BaSrTiHfO₆ (I4̄), biaxially strained by -1% in the (110) plane
functional: hybrid DFT (HSE06)
calculated band gap: 4.14 eV

CoNi₃O₄ (P2/m), +0.75% [100] uniaxial strain
functional: DFT (PBEsol)
largest spin moment on one atom: 2.291 μB
energy relative to the unstrained cell: 0.252 meV/atom
uniaxial stress, positive in tension: 1.159 GPa

PdCoSi₂ (P2₁/m)
functional: DFT (PBE)
calculated band gap: 0.00 eV

CuTe, 2D sheet, in-plane ε_xx = ε_yy = +0.5%
functional: DFT (PBEsol)
work function: 4.45 eV

WC-type WN, [11̄00] axis strained by +1.6%, remaining dimensions unchanged
functional: SevenNet-0 (machine-learned potential)
remark: without LO-TO splitting
highest zone-center phonon: 298 cm⁻¹

hexagonal GeSb₄Te₇ (P3̄m1), strained +2.25% in shear between [112̄0] and [0001]
functional: rev-vdW-DF2
mean distance to the nearest neighbour: 3.021 Å
shortest distance from Sb to its first shell of neighbours: 3.013 Å
longest distance from Sb to its first shell of neighbours: 3.200 Å

BaZrP₂O₈ (P3̄m1)
functional: DFT (PBEsol)
elastic constant C33: 82.37 GPa
elastic constant C44: 43.31 GPa

MgCuO₂ (P6̄m2)
functional: DFT (PBEsol)
lowest optical phonon at the zone centre (negative if imaginary): 212.1 cm⁻¹

WMo₃S₃Se₅ (P3m1), biaxially strained by -3% in the (0001) plane
functional: PBE+D3(BJ)
lattice constant a: 3.133 Å
lattice constant c: 25.27 Å
density: 7.446 g/cm³
mean distance to the nearest neighbour: 2.449 Å
shortest distance from Se to its first shell of neighbours: 2.502 Å
longest distance from Se to its first shell of neighbours: 2.520 Å

NaLuZr₂O₆ (Fm3̄m)
functional: DFT (PBE)
volume: 13.9 Å³ per atom

TiCo (Pm3̄m)
functional: EAM (force field)
remark: not the ground state
bulk modulus: 129 GPa
experiment: bulk modulus = 154 GPa

Cu₇Ni (Fm3̄m), biaxially strained by -0.8% in the (001) plane
functional: GFN1-xTB (tight binding)
energy relative to the unstrained cell: 0.256 meV/atom
mean in-plane stress, positive in tension: -0.472 GPa